CHGNet 0.3.0 (machine-learned potential) predicts that stannite Cu2CdSnSe4 in I-42m (+2% biaxial strain in the (001) plane) has an average volume per atom of 25.5 Å^3/atom. Experimentally, unstrained Cu2CdSnSe4 (I-42m) has a volume of 24.26 Å³/atom (diffraction).
DFT (PBE) gives InS<sub>3</sub>Zr<sub>2</sub> in P-3m1 (+1.6% biaxial strain in the (10-10) plane) a c lattice constant of 11.51 Å, a mass density of 4.823 g/cm3, a mean distance to the closest neighbouring atom of 2.736 Å, a shortest center-to-vertex distance in the In coordination polyhedron of 3.508 Å, a longest In–neighbour distance in the first coordination sphere of 3.732 Å and a relative change in the (10-10) interplanar spacing of -0.886 %.
DFT (r2SCAN) gives FeSbO4 in Cmmm (+1.2% uniaxial strain along [010]) a Γ-point frequency of the computational cell's topmost phonon branch of 744.8 cm-1, a max. atomic spin moment m<sub>s</sub> of 3.939 μ_B, an E(ε) − E(0) of 1.212 meV atom⁻¹ and a uniaxial stress (+ tensile, − compressive) of 2.869 GPa.
EAM (force field) predicts that Fe<sub>3</sub>Ni<sub>8</sub>Pt in Pmmm (-3% biaxial strain in the (001) plane) has an E(ε) − E(0) of 11.28 meV atom⁻¹ and a mean biaxial stress (tension positive) of -5.820 GPa.
WC gives NbNiSi<sub>4</sub> in Amm2 (at 4 GPa) an average volume per atom of 13.2 Å^3/atom.
LDA (VWN) gives GeInS<sub>7</sub>Sb<sub>3</sub> in P3m1 a conduction-band effective mass of 0.22 m₀.
EAM (force field) gives TiW in Cmmm (+3.6% shear strain between [010] and [100]) an E(ε) − E(0) of 7.468 meV atom⁻¹ and a shear stress of 3.968 GPa.
RPBE gives CuNaO in I4/mmm a hole effective mass m<sub>h</sub>* harmonically averaged over directions of 3.500 m₀.
DFT (PBEsol) predicts that GeO<sub>7</sub>SiY<sub>2</sub> in Cm (+2% biaxial strain in the (001) plane) has a conduction-band effective mass of 0.47 m₀.
DFT (PBEsol) predicts that HfSe<sub>4</sub>V in Cmmm has a mass density of 6.614 g/cm3, a mean distance to the closest neighbouring atom of 2.498 Å, a cell length a of 8.650 Å, a unit cell dimension b of 8.769 Å, a c lattice constant of 3.610 Å and an average nearest-neighbor distance at the 6-coordinate V site of 2.475 Å.
DFT (PBE) predicts that NZr in P6<sub>3</sub>/mmc (+0.75% biaxial strain in the (10-10) plane) has a lowest q = 0 optical phonon frequency ν<sub>opt</sub> (minus sign if imaginary) of 163.0 cm-1.
rev-vdW-DF2 gives Bi<sub>3</sub>SbTe<sub>6</sub> in Pm (-1.2% uniaxial strain along [100]) (remark: doubtful: the gap is so narrow that the bands may be inverted) a hole effective mass m<sub>h</sub>* harmonically averaged over directions of 0.078 m₀.
DFT (r2SCAN) predicts that a freestanding sheet of BrOV (+1% biaxial strain in its plane) has an electron affinity χ of 5.33 eV.
SevenNet-l3i5 (machine-learned potential) gives NaRbSe in F-43m a lowest q = 0 optical phonon frequency ν<sub>opt</sub> (minus sign if imaginary) of 95.40 cm-1.
revPBE predicts that Al<sub>4</sub>Co<sub>2</sub>MnNi in Cmmm (Cmmm order with 71% unlike pairs) (remark: doubtful: it includes the strain energy of another functional's geometry) has a configurational energy (Pmmm ordering taken as zero) of 9.711 meV atom⁻¹.
DFT (PBEsol) gives α-quartz SiO2 in P3121 an average volume per atom of 12.9 Å^3/atom. As measured, SiO2 (P3121) has a volume of 12.62 Å³/atom (diffraction).